Computed values

Q: What does PBEsol give for SnInAg6 (P4/mmm) (biaxially strained by +3% in the (001) plane) (remark: doubtful)?
A: The average DOS within approximately ±0.4 eV of the Fermi level is 0.260 states/eV per atom.

Task: estimate the HSE06@PBE result for the (101) surface of rutile GeO2 (P42/mnm) (9.7 Å film).
Answer: EA 5.32 eV

Task: estimate the PBEsol result for a C49 hafnium disilicide(001) slab (Cmcm) (9.1 Å slab).
Answer: average DOS within approximately ±0.2 eV of the Fermi level 0.339 states/eV per atom

Q: What does SevenNet-0 (machine-learned potential) give for Nb3Hf2CN4 (Immm)?
A: The cell volume per atom is 11.5 Å³/atom.

Task: estimate the MACE-MPA-0 (machine-learned potential) result for an Ag3Ge(11-20) slab (P-6m2) (8.6 Å slab).
Answer: surface energy 0.67 J/m2

Task: estimate the PET-MAD-S 1.6 (machine-learned potential) result for the (001) surface of rock-salt SnTe (Fm-3m) (15.7 Å film).
Answer: surface energy 0.22 J/m2

Task: estimate the PBEsol result for a (0001)-oriented slab of Cd2SrP2 (around 15 Å in thickness, indices relative to the ordered structure's axes, outermost Cd exchanged for Pb).
Answer: EA 3.22 eV

Q: What does PBE0@PBE give for a GeSiO4(100) slab (Pmn21) (8.3 Å slab)?
A: The computed minimum direct energy gap is 3.740 eV.

Q: What does r2SCAN give for a cuprite cuprous oxide(111) slab (4.9 Å slab)?
A: The surface energy is 0.97 J/m2.

Q: What does PBE give for hafnium titanate (HfTiO4) (I41/a) (remark: doubtful: it includes the strain energy of another functional's geometry)?
A: The heat of formation is -3.30 eV per atom.
When HfTiO4 (orthorhombic alpha-PbO2 type, disordered, Pbcn) is measured, the formation enthalpy is -2034 kJ/mol (powder, 298 K, oxide-melt solution calorimetry with tabulated oxide enthalpies).

Task: estimate the LDA result for a two-dimensional crystal of vanadium(III) oxychloride (VOCl) (Pmmn) (1 layer thick).
Answer: average DOS within approximately ±0.2 eV of the Fermi level 0.854 states/eV per atom, spin polarisation near the Fermi level 100 % and largest local magnetic moment (spin contribution) 2.102 μB

Q: What does AM05 give for VZr3Hf2N6 (C2)?
A: The computed electronic band gap is 0.00 eV.

Q: What does WC give for an AlBAsSb(11-20) slab (R3m) (3.9 Å slab)?
A: The EA is 3.94 eV.

Q: What does PBEsol give for a Zn3V(111) slab (Pm-3m) (8.7 Å slab)?
A: The average nearest-neighbour interatomic distance is 2.545 Å, the separation of the film's two opposite outermost atomic planes is 6.810 Å and the shortest interatomic distance is 2.514 Å.

Task: estimate the PW91 result for a ZnPd3(0001) slab (P63/mmc) (4.5 Å slab).
Answer: average DOS within approximately ±0.2 eV of the Fermi level 1.015 states/eV per atom

Q: What does MACE-MPA-0 (machine-learned potential) give for Sc-site Sn in InScY2N4 (R-3m) (site fraction 1/4)?
A: The substitution energy is 4.99 eV.